{"formula": "Ta4VFe5", "sg": "P4/mmm", "xc": "PBEsol", "lowest optical phonon frequency at Γ (imaginary shown as negative) [cm^-1]": 46.34}
{"formula": "CuAlOTe", "sg": "P4/nmm", "xc": "HSE06", "density of states within about 0.2 eV of the Fermi energy [states/eV per atom]": 0.238}
{"formula": "rutile-type tungsten dioxide", "case": "at 1.5 GPa", "expt.": "WO2 (P21/c) at ambient pressure: density = 10.8 g/cm³", "xc": "r²SCAN", "unit-cell edge length a [angstrom]": 4.972, "length of lattice vector c [angstrom]": 2.681, "volumetric mass density [g cm⁻³]": 10.81, "average nearest-neighbor distance [angstrom]": 1.966, "min. O–1NN distance [angstrom]": 1.966, "maximum distance from O to its first-shell neighbors [angstrom]": 2.049}
{"formula": "SiGe3N4O2", "sg": "P1", "case": "+1.5% biaxial strain in the (001) plane", "xc": "PBEsol", "average in-plane stress (tensile positive) [GPa]": 3.312}
{"formula": "In3Al2BSb6", "sg": "P3m1", "xc": "r²SCAN", "volumetric mass density [g cm⁻³]": 5.174, "average nearest-neighbor distance [angstrom]": 2.636, "unit-cell edge length a [angstrom]": 4.406, "length of lattice vector c [angstrom]": 21.76, "mean first-shell distance ⟨R⟩ for the Sb site [angstrom]": 2.701}
{"formula": "TaTiPt2", "sg": "P4/mmm", "xc": "HSE06", "remark": "doubtful: it includes the strain energy of another functional's geometry", "formation energy from the elements [eV/atom]": -0.75}
{"formula": "Ni5Co2Sn", "sg": "I4/mmm", "case": "at 2.5 GPa", "xc": "r²SCAN", "average volume per atom [A^3/atom]": 11.5}
{"formula": "MnCo3", "sg": "P6_3/mmc", "expt.": "Co0.75Mn0.25 (alloy, Fm-3m): ordered moment = 0.6 μB (for Co, average moment)", "xc": "PBEsol", "density of states within about 0.2 eV of the Fermi energy [states/eV per atom]": 1.596, "largest atomic spin magnetic moment [Bohr magnetons]": 0.552}
{"formula": "Cu2MnHfS4", "sg": "I-42m", "case": "+2% biaxial strain in the (010) plane", "xc": "LDA+U", "largest atomic spin magnetic moment [Bohr magnetons]": 4.493}
{"formula": "C13H12Cl2N2OZn", "sg": "P-1", "xc": "r²SCAN+rVV10", "remark": "doubtful", "harmonic average of the effective mass of holes over crystal directions [m₀]": 7.241}
{"formula": "InSbS3", "sg": "Cmc21", "case": "on the lattice of InSbSe3", "xc": "PBEsol0", "computed bandgap energy [eV]": 1.83}
{"formula": "VCr2", "sg": "P2_1/m", "xc": "r²SCAN", "volumetric mass density [g cm⁻³]": 7.262, "average nearest-neighbor distance [angstrom]": 2.414, "unit-cell edge length a [angstrom]": 2.493, "lattice constant b [angstrom]": 4.059, "length of lattice vector c [angstrom]": 7.004, "β angle of the conventional unit cell [°]": 90.28}
{"formula": "ZrSnPtS6", "sg": "P3m1", "case": "-0.5% biaxial strain in the (0001) plane", "xc": "HSE06+D3", "(0001) out-of-plane strain [%]": 0.436}
{"formula": "Fe3Sn", "sg": "P6_3/mmc", "case": "spins parallel", "expt.": "Fe3Sn (D0_19, P63/mmc): ordered moment = 2.27 μB (for Fe, 77 K)", "xc": "PBEsol", "density of states within about 0.2 eV of the Fermi energy [states/eV per atom]": 0.649, "spin polarization near the Fermi level [%]": -6.04, "largest atomic spin magnetic moment [Bohr magnetons]": 2.206}
{"formula": "AlAgF6", "sg": "R-3", "xc": "RPA@r²SCAN", "remark": "doubtful: a missing or small moment may come from starting with too little spin, or none", "formation energy from the elements [eV/atom]": -2.22}
{"formula": "Rb2LiMnH6", "sg": "P-3m1", "xc": "PBEsol+DMFT", "computed bandgap energy [eV]": 0.86}